{"formula": "γ-CuTi", "case": "P = 3 GPa", "observed": "CuTi (P4/nmm) at ambient pressure: volume 14.22 Å³/atom (diffraction)", "xc": "PET-MAD-S 1.6 (machine-learned potential)", "volume [Å³/atom]": 13.8}
{"formula": "ordered Sc0.5Ga0.5N", "sg": "No. 123", "case": "under biaxial strain of +3% in the (001) plane", "xc": "PBEsol", "volume [Å³/atom]": 10.9}
{"formula": "ordered Mg0.25Zn0.75O", "sg": "No. 8", "case": "under biaxial strain of -1.2% in the (100) plane", "xc": "PBE", "remark": "doubtful: it includes the strain energy of another functional's geometry", "energy relative to the unstrained cell [meV/atom]": 8.053}
{"formula": "BrPRuZr", "sg": "No. 25", "xc": "PET-OMAD-S (machine-learned potential)", "remark": "without LO-TO splitting", "top optical phonon [cm-1]": 302}
{"formula": "Ag2IBr", "sg": "P4/mmm", "xc": "HSE06", "theoretical smallest direct gap [eV]": 3.484}
{"formula": "ordered InP0.8Sb0.2", "sg": "No. 82", "xc": "MACE-MPA-0 (machine-learned potential)", "remark": "without LO-TO splitting", "top optical phonon [cm-1]": 315}
{"formula": "Br2Cu2O", "sg": "No. 47", "xc": "r²SCAN+D4", "density of states within about 0.2 eV of the Fermi level [states/eV per atom]": 0.861, "spin polarisation near the Fermi level [%]": -60.79, "largest spin moment on one atom [μB]": 0.355}
{"formula": "AlC2Nb3", "sg": "No. 194", "xc": "PBE", "density [g/cm³]": 6.755, "mean distance to the nearest neighbour [Å]": 2.306, "lattice constant a [Å]": 3.123, "lattice constant c [Å]": 19.19, "mean distance from the Nb site to its first shell of neighbours [Å]": 2.209}
{"formula": "Ge2O6SnZr", "sg": "No. 160", "case": "under biaxial strain of +2% in the (10-10) plane", "xc": "PBEsol", "lattice constant c [Å]": 14.89, "density [g/cm³]": 5.286, "mean distance to the nearest neighbour [Å]": 2.003, "shortest distance from O to its first shell of neighbours [Å]": 1.994, "longest distance from O to its first shell of neighbours [Å]": 2.221, "strain normal to the (10-10) plane [%]": -1.736}
{"formula": "hcp Li", "sg": "P63/mmc", "xc": "RPBE", "lowest optical phonon at the zone centre (negative if imaginary) [cm⁻¹]": 133.1}
{"formula": "AlMn2Nb", "sg": "No. 225", "xc": "PBE", "net moment [μB/atom]": 0.50}
{"formula": "Hf3Nb2Se10", "sg": "No. 139", "xc": "PBEsol", "theoretical band gap [eV]": 0.00}
{"formula": "fluorite-type PtSn2", "observed": "a = 6.43 Å (fluorite type (C1), 298 K)", "xc": "PBE", "lattice constant a [Å]": 6.543, "density [g/cm³]": 10.26, "mean distance to the nearest neighbour [Å]": 2.833}
{"formula": "GeSi2", "sg": "I-4m2", "case": "+2% uniaxial strain along [001], other dimensions held", "xc": "HSE06@PBE", "theoretical band gap [eV]": 1.08}
{"formula": "AsCd2Cl", "sg": "No. 156", "case": "under biaxial strain of +2% in the (0001) plane", "xc": "PBE", "lattice constant a [Å]": 4.594, "lattice constant c [Å]": 6.931, "density [g/cm³]": 4.394, "mean distance to the nearest neighbour [Å]": 2.667, "shortest distance from Cd to its first shell of neighbours [Å]": 2.571, "longest distance from Cd to its first shell of neighbours [Å]": 2.867}
{"formula": "Co2P", "sg": "No. 225", "xc": "PBEsol", "density of states within about 0.2 eV of the Fermi level [states/eV per atom]": 0.509, "mean Fermi velocity [10⁵ m/s]": 5.014}
{"formula": "Ga3InS2Se2", "sg": "No. 156", "case": "under biaxial strain of +1.2% in the (10-10) plane", "xc": "MACE-MPA-0+D3(BJ) (machine-learned potential)", "energy relative to the unstrained cell [meV/atom]": 1.589, "mean in-plane stress, positive in tension [GPa]": 0.832}
{"formula": "L12 LaTl3", "sg": "No. 221", "xc": "WC", "density of states within about 0.2 eV of the Fermi level [states/eV per atom]": 0.528, "mean Fermi velocity [10⁵ m/s]": 6.408}
{"formula": "GeIn4La3", "sg": "No. 140", "case": "under biaxial strain of +0.75% in the (110) plane", "observed": "unstrained GeIn4La3 (I4/mcm): a = 8.517, c = 11.902 Å (single crystal, single-crystal X-ray diffraction)", "xc": "PBEsol", "lattice constant a [Å]": 8.529, "lattice constant c [Å]": 12.09, "density [g/cm³]": 7.168, "mean distance to the nearest neighbour [Å]": 3.019, "shortest distance from In to its first shell of neighbours [Å]": 2.932, "longest distance from In to its first shell of neighbours [Å]": 3.530}
{"formula": "HgZn3Se4", "sg": "Cm", "xc": "Stillinger-Weber (force field)", "lowest optical phonon at the zone centre (negative if imaginary) [cm⁻¹]": 60.52}
{"formula": "VReSe4", "case": "sheet", "xc": "LDA", "ionization energy [eV]": 5.36}
{"formula": "Ba2InSe5Y", "sg": "No. 36", "case": "under biaxial strain of -0.5% in the (001) plane", "observed": "unstrained Ba2InSe5Y (Cmc21): band gap 2.31 eV (powder, diffuse reflectance)", "xc": "HSE06@PBE", "theoretical smallest direct gap [eV]": 2.029}
{"formula": "GeSnC2", "sg": "P-6m2", "xc": "LDA", "volume [Å³/atom]": 16.3}
{"formula": "ordered Mg0.5Cd0.5S", "sg": "No. 123", "xc": "LDA", "theoretical band gap [eV]": 0.00}